compound & symmetry & case & theory & remark & result & experimental value \\
\hline
RaCrS$_{2}$ & P4/nmm & in the ferromagnetic phase & r2SCAN & - & heat of formation -1.62 eV/atom & - \\
InMoIr$_{2}$ & P4/mmm & - & PBEsol+DMFT & - & largest screened d-shell local moment in the paramagnetic phase 0.086 μ_B; highest instantaneous on-site magnetic moment of the d electrons 1.762 μ_B; quasiparticle mass enhancement 1.054 & - \\
InGaAl₅As₇ & R3m & same cell size and shape as InGaAl₅P₇ & HSE06 & - & C33 189.7 GPa; C44 35.15 GPa; ν$_{VRH}$ 0.336; speed of sound (longitudinal, polycrystalline) 5.954 km/s; isotropic aggregate V$_{S}$ 2.956 km/s; elastic Debye temperature θ$_{D}$ 356.9 K & - \\
Cs2NaLaF6 & I4/m & - & PBEsol & - & electron effective mass 0.46 m_0 & - \\
manganese triiodide (MnI$_{3}$) & P6$_{3}$/mcm & 90° spin spiral & HSE06 & - & largest local magnetic moment (spin contribution) 4.193 μ_B & - \\
stannite Cu2CdSnS4 & I-42m & -0.5% uniaxial strain along [100] & r2SCANh & - & computed band-gap energy 1.05 eV & unstrained Cu2CdSnS4 (tetragonal, I-42m): band gap = 1.4 eV \\
MoCo7 & Pmmm & on the lattice of FeCo7 & PBEsol & - & net magnetic moment μ 1.02 μB/atom & - \\
lithium nitride (Li$_{3}$N) & Pm-3m & - & PBEsol & - & density ρ 1.012 g cm⁻³; mean nearest-neighbour (NN) spacing 1.926 Å; lattice constant a 3.852 Å; average distance from the Li site to its 2 nearest neighbors 1.926 Å & Li3N (phase not stated): density = 1.27 g/cm³ (hexagonal) \\
ZnInGeAs$_{3}$ & Cm & -1.5% biaxial strain parallel to (001) & MACE-MPA-0 (machine-learned potential) & - & E$_{strain}$ 2.689 meV atom⁻¹; ⟨σ$_{∥}$⟩ (tension positive) -1.135 GPa & - \\
Ni$_{8}$Li$_{3}$ZnGe$_{4}$ & I4/mmm & - & HSE06 & - & V/N 11.8 Å^3/atom & - \\
dry ice (carbon dioxide) & - & - & LDA & doubtful: it includes the strain energy of another functional's geometry & heat of formation -1.41 eV/atom & - \\
Mn$_{8}$FeCoZn$_{2}$ & I4/mmm & - & PBEsol & not the ground state; doubtful & bulk modulus B 172 GPa & - \\
TaMo$_{3}$S$_{7}$Se & P3m1 & - & GFN1-xTB (tight binding) & doubtful: it relaxed to a cell whose proportions differ from the given one's by over 8% & N(E) within ~0.4 eV of E$_{F}$ 0.215 states/eV per atom & - \\
Sr$_{2}$Cu$_{2}$O$_{5}$ & Pbam & -1% axial strain in the [001] direction & PBEsol & - & V/N 12.1 Å^3/atom & - \\
Co$_{3}$Ga$_{2}$Zn$_{2}$ & R-3m & - & r2SCAN & - & heat of formation 0.00 eV/atom & - \\
Cd$_{2}$Mg$_{4}$S$_{5}$Se & P3m1 & - & HSE06 & - & computed band-gap energy 2.27 eV & - \\
Co$_{2}$Al$_{5}$ & R-3m & ↑↓↑↓ spin stacking of (11-20) planes & PBEsol & - & net magnetic moment μ 0.00 μB/atom & - \\
Ba$_{3}$ZrTi$_{2}$O$_{9}$ & P-3m1 & - & PBEsol & - & V/N 13.2 Å^3/atom & - \\
HfSn$_{2}$SSe$_{5}$ & P3m1 & - & B3PW91 & - & computed band-gap energy 1.65 eV & - \\
Ba$_{2}$CuPd$_{3}$Zn$_{4}$ & C222 & - & r2SCAN & - & density ρ 7.317 g cm⁻³; mean nearest-neighbour (NN) spacing 2.705 Å; lattice constant a 6.580 Å; cell parameter along the b axis 10.14 Å; cell length c 6.249 Å; average distance from the Cu site to its 4 nearest neighbors 2.519 Å & - \\
TiLiAu & I4mm & - & SevenNet-0 (machine-learned potential) & not the ground state & bulk modulus B 78 GPa & - \\
ordered ZrS$_{0.5}$Se$_{1.5}$ & P-1 & - & vdW-DF2 & - & harmonic mean of the directional hole effective masses 0.292 m_0 & - \\
Pb$_{2}$In$_{2}$S$_{3}$Po$_{2}$ & P-3m1 & +2.4% biaxial strain in (0001), no Poisson relaxation & BEEF-vdW & - & computed band-gap energy 0.16 eV & - \\
Pd2PtCd2O8 & C2/m & on the lattice of Pd2PtZn2O8 & HSE06 & - & computed band-gap energy 2.78 eV & - \\
sulvanite copper niobium sulfide & P-43m & - & revTPSS & - & harmonic mean of the directional hole effective masses 0.803 m_0 & - \\
Sb$_{8}$SeS$_{5}$Te$_{6}$ & Pm & - & r2SCAN+D3(BJ) & - & V/N 28.8 Å^3/atom & - \\
O$_{2}$BrF & Cc & at 3 GPa & LDA & - & computed lowest direct band-gap energy E$_{dir}$ 2.737 eV & - \\
Pb$_{4}$BeS$_{4}$Te & I4/m & - & r2SCAN & - & heat of formation -0.50 eV/atom & - \\
selenium (Se) & Cmme & - & HSE06+D3(BJ) & - & V/N 27.5 Å^3/atom & Se (P21/c): volume = 30.28 Å³/atom (diffraction) \\
Ba$_{3}$Sn$_{5}$ & Cmcm & +2% biaxial strain parallel to (001) & r2SCAN & - & V/N 36.6 Å^3/atom & unstrained Ba3Sn5 (Cmcm): volume = 34.51 Å³/atom (diffraction) \\
Cu$_{2}$Al$_{2}$Se$_{3}$Te & Pm & - & HSE06+D3(BJ) & doubtful & computed lowest direct band-gap energy E$_{dir}$ 0.632 eV & - \\
CaSc$_{2}$Te$_{4}$ & I422 & - & LDA & - & computed lowest direct band-gap energy E$_{dir}$ 0.707 eV & - \\